r2SCAN gives Sc6IrSb2 (P-62m) a magnetisation of 0.18 T and a spin polarisation at Fermi level of 29 %. r2SCAN gives MgGeN2 (Cm) a gap slope with pressure of 38.2 meV/GPa, a calculated gap slope with log volume of -6.10 eV, a calculated least direct gap slope with log volume of -6.12 eV and a hydrostatic bulk modulus of 160 GPa. r2SCAN predicts that SrSn(PO<sub>4</sub>)<sub>2</sub> (P-3, No. 147) has a mean Bader charge (Sr) of 1.73 e, a mean Bader charge (Sn) of 2.74 e, a mean Bader charge (P) of 3.88 e and a mean Bader charge (O) of -1.53 e. r2SCAN+rVV10 gives C<sub>16</sub>H<sub>16</sub>Se<sub>2</sub> (P2<sub>1</sub>/c, No. 14) an electron density of states mass of 8.1 m_e, an effective density of conduction states at 300 K of 5.8e+20 per cm³, a distance to the next conduction band of 0.00 eV, a hole mass of 5.2 m_e, a hole density of states mass of 4.0 m_e and an effective density of valence states at 300 K of 2e+20 per cm³. r2SCAN+rVV10 gives K<sub>3</sub>La<sub>2</sub>AcS<sub>6</sub> (C2/m, No. 12) an electron density of states mass of 1.5 m_e, an effective density of conduction states at 300 K of 4.5e+19 per cm³, a distance to the next conduction band of 0.25 eV, a hole mass of 2.6 m_e, a hole density of states mass of 3.9 m_e and an effective density of valence states at 300 K of 1.9e+20 per cm³. r2SCAN+rVV10 gives Zn(IO<sub>3</sub>)<sub>2</sub>·2H<sub>2</sub>O (P-1, No. 2) a mean Bader basin volume (Zn) of 8.8 Å³, a mean Bader basin volume (H) of 1.5 Å³, a mean Bader basin volume (I) of 16.6 Å³ and a mean Bader basin volume (O) of 15.0 Å³. r2SCAN predicts that aluminium monoxycarbide (Al<sub>2</sub>CO) (P-4m2, No. 115) has a formation energy of -1.4 eV per atom. r2SCAN predicts that Ti<sub>2</sub>GeO<sub>6</sub> (P4<sub>2</sub>/mnm, No. 136) has a mean Bader charge (Ti) of 2.39 e, a mean Bader charge (Ge) of 2.58 e and a mean Bader charge (O) of -1.23 e. r2SCAN+rVV10 predicts that K5US5 (C2/m) has an electrons per atom (filled shells, K 3p) of 6.0, a band centre from the valence band top (filled shells, K 3p) of -13.23 eV, an electrons per atom (filled shells, U 6d) of 2.6, an electrons per atom (filled shells, U 5f) of 2.8, a band centre from the valence band top (filled shells, U 5f) of -0.70 eV and an electrons per atom (filled shells, S 3p) of 4.9. r2SCAN+rVV10 shifted to the HSE06 gap gives Cs<sub>2</sub>RbAg<sub>3</sub>Sb<sub>2</sub> (R-3m, No. 166) a calculated onset above band gap of 0.42 eV, an onset of direct absorption at 10 per μm of 2.36 eV, a direct absorption at 589 nm of 0.83 per μm and an efficiency of an ideal solar cell 0.5 μm thick by direct absorption of 16.3 %. r2SCAN+rVV10 gives Pb<sub>2</sub>Bi<sub>2</sub>Te<sub>5</sub> (P-3m1, No. 164) an interband ε2 (3 eV) of 16 and an interband ε2 (5 eV) of 4.5. r2SCAN+U predicts that RbNiFeF<sub>6</sub> (P312, No. 149) has an electrons per atom (filled shells, Rb 4p) of 6.0, a band centre from the valence band top (filled shells, Rb 4p) of -7.35 eV, an electrons per atom (filled shells, Ni 3d) of 8.1, a band centre from the valence band top (filled shells, Ni 3d) of -1.39 eV, an electrons per atom (filled shells, Fe 3d) of 5.5 and a band centre from the valence band top (filled shells, Fe 3d) of -5.46 eV. r2SCAN predicts that BaMg<sub>4</sub>Ag<sub>2</sub> (P4<sub>2</sub>/mnm, No. 136) has a resistivity times mean free path along worst axis of 18.4 ×10⁻¹⁶ Ω m². HSE06 predicts that Y2GaSbO7 (Imma) has a calculated band gap of 4.3 eV. r2SCAN gives LaCe2Rh2Pd2Si4 (Immm) a volume of 20 Å³ per atom. r2SCAN+rVV10 predicts that PtSe<sub>2</sub>Br<sub>2</sub> (C2/m, No. 12) has an energy above hull of 0.0 meV/atom, a cohesive energy of 3.28 eV/atom, a density of 6.90 g/cm³ and a formation energy with spin-orbit coupling of -0.372 eV/atom. r2SCAN predicts that BaPd<sub>3</sub>Sb<sub>2</sub> (C2/m, No. 12) has a states at Fermi level with spin-orbit coupling of 0.45 per eV per atom. r2SCAN gives ordered Ba<sub>0.8</sub>Ca<sub>0.2</sub>F<sub>2</sub> (I4/m, No. 87) a field gradient Vzz (Ba) of 3.75 ×10²¹ V/m², a field gradient's asymmetry (Ba) of 0.72, a quadrupole coupling size (Ba) of 21.4 MHz, a highest NQR line (Ba) of 11.6 MHz, a field gradient Vzz (Ca) of 0.044 ×10²¹ V/m² and a field gradient's asymmetry (Ca) of 0.00. r2SCAN+rVV10 gives Mg(SCN)<sub>2</sub>·4H<sub>2</sub>O (P2<sub>1</sub>/c, No. 14) an electrons per atom (filled shells, N 2p) of 3.8, a band centre from the valence band top (filled shells, N 2p) of -3.23 eV, an electrons per atom (filled shells, H 1s) of 0.4, a band centre from the valence band top (filled shells, H 1s) of -7.83 eV, an electrons per atom (filled shells, C 2p) of 2.1 and a band centre from the valence band top (filled shells, C 2p) of -3.78 eV. r2SCAN gives SrYGe<sub>3</sub> (Cmcm, No. 63) a mean Bader charge (Sr) of 1.38 e, a mean Bader charge (Y) of 1.61 e and a mean Bader charge (Ge) of -1.00 e. r2SCAN predicts that Y<sub>6</sub>NiRu<sub>5</sub> (Immm, No. 71) has a formation energy of -0.3 eV per atom. HSE06 gives Fr<sub>5</sub>TlF<sub>6</sub> (C2/m, No. 12) a calculated least direct gap of 5.99 eV, a calculated band gap with spin-orbit coupling of 5.71 eV and a calculated least direct gap with spin-orbit coupling of 5.71 eV. r2SCAN gives CrNi<sub>14</sub>Al (P4/mmm, No. 123) a net magnetic moment of 0.3 μB per atom. r2SCAN shifted to the HSE06 gap predicts that Y3WO6(BO3) (P63) has a refractive index at 589 nm (across c) of 2.03 and a refractive index at 589 nm (along c) of 2.07. r2SCAN predicts that iridarsenite (IrAs2) (P21/c) has a bulk modulus of 168 GPa. r2SCAN gives Sr<sub>2</sub>MnPt<sub>4</sub>Ge<sub>3</sub> (P-4m2, No. 115) a mean Bader charge (Sr) of 1.43 e, a mean Bader charge (Mn) of 0.82 e, a mean Bader charge (Pt) of -1.12 e and a mean Bader charge (Ge) of 0.27 e. r2SCAN gives Sc<sub>2</sub>Ni<sub>6</sub>P<sub>5</sub> (I4/mmm, No. 139) a mean Bader basin volume (Sc) of 10.5 Å³, a mean Bader basin volume (Ni) of 11.1 Å³ and a mean Bader basin volume (P) of 15.3 Å³. r2SCAN predicts that La6InSb (P4/mmm) has a volume of 32 Å³ per atom. r2SCAN predicts that ordered Mg<sub>0.25</sub>Zn<sub>0.75</sub>O (Cm, No. 8) has a r2SCAN gap without the coupling of 1.82 eV. In the lab, Mg0.25Zn0.75O (alloy, P63mc) shows a band gap of 3.83 eV (film, optical absorption). r2SCAN gives Sc<sub>4</sub>Nb<sub>2</sub>Al<sub>3</sub>C<sub>3</sub> (C2/c, No. 15) an electrons per atom (filled shells, Sc 3d) of 1.8, a band centre from the Fermi level (filled shells, Sc 3d) of -2.03 eV, an electrons per atom (filled shells, Nb 4d) of 4.0, a band centre from the Fermi level (filled shells, Nb 4d) of -2.73 eV, an electrons per atom (filled shells, Al 3p) of 2.3 and a band centre from the Fermi level (filled shells, Al 3p) of -2.20 eV. r2SCAN gives LaPd<sub>4</sub>Te<sub>2</sub> (P4<sub>2</sub>/mnm, No. 136) a field gradient Vzz (La) of 5.79 ×10²¹ V/m², a field gradient's asymmetry (La) of 0.53, a quadrupole coupling size (La) of 28.8 MHz, a highest NQR line (La) of 6.00 MHz, a field gradient Vzz (Pd) of -2.31 ×10²¹ V/m² and a field gradient's asymmetry (Pd) of 0.79. r2SCAN gives Sr<sub>2</sub>Ni<sub>6</sub>B (Fm-3m, No. 225) a unscreened plasma energy of free electrons of 3.37 eV, a lowest plasmon of 13.06 eV, a sunlight absorbed by an opaque piece of 46 %, a daylight through a 10 nm film of 25 % and a mean interband ε2 from 800 to 2500 nm of 32.